How well do first-principles methods describe CsVO3 (Pbcm)?

Volume
- calculated, PBE: 22.86 Å³/atom
- calculated, vdW-DF2: 20.54 Å³/atom
- calculated, r2SCAN+U: 19.41 Å³/atom
- calculated, BEEF-vdW: 21.53 Å³/atom
- calculated, rVV10: 19.1 Å³/atom
- calculated, PET-OMat-S+D3(BJ) (machine-learned potential): 19.71 Å³/atom
- calculated, HSE06: 22.14 Å³/atom
- calculated, PBE+D3: 19.5 Å³/atom
- calculated, r2SCAN: 19.41 Å³/atom
- calculated, r2SCANh: 19.33 Å³/atom
- calculated, PBEsol: 18.97 Å³/atom
- calculated, LAK: 19.3 Å³/atom
- calculated, LDA: 17.44 Å³/atom
- calculated, r2SCAN+D4: 19.1 Å³/atom
- measured: 19.11 Å³/atom (diffraction)

Bulk modulus
- calculated, r2SCAN+U: 25 GPa
- calculated, r2SCAN: 25 GPa
- calculated, r2SCAN+rVV10: 30 GPa
- measured: 62.9 GPa (single crystal, isothermal, linear P-V fit, single-crystal XRD)

Band gap
- calculated, optB86b-vdW: 3.06 eV
- calculated, HSE06, on the r2SCAN structure: 4.70 eV
- calculated, r2SCAN0, on the r2SCAN structure: 5.75 eV
- calculated, r2SCAN+U: 3.53 eV
- calculated, PBEsol with ACBN0's U's, on the r2SCAN structure: 3.73 eV
- calculated, r2SCANh: 4.45 eV
- calculated, PBE: 2.98 eV
- calculated, vdW-DF2: 2.86 eV
- calculated, LDA: 3.03 eV
- calculated, BEEF-vdW: 3.06 eV
- calculated, HSE06: 4.71 eV
- calculated, r2SCANh, on the r2SCAN structure: 4.37 eV
- calculated, r2SCAN+DMFT at 600 K, paramagnetic, on the r2SCAN structure: 4.30 eV
- calculated, PBEsol: 3.10 eV
- measured: 3.4 eV (optical gap, absorption edge, approximate)
- measured: 3.37 eV (optical gap, powder, indirect, Tauc plot)
- measured: 3.1 eV (powder, 295 K, diffuse reflectance)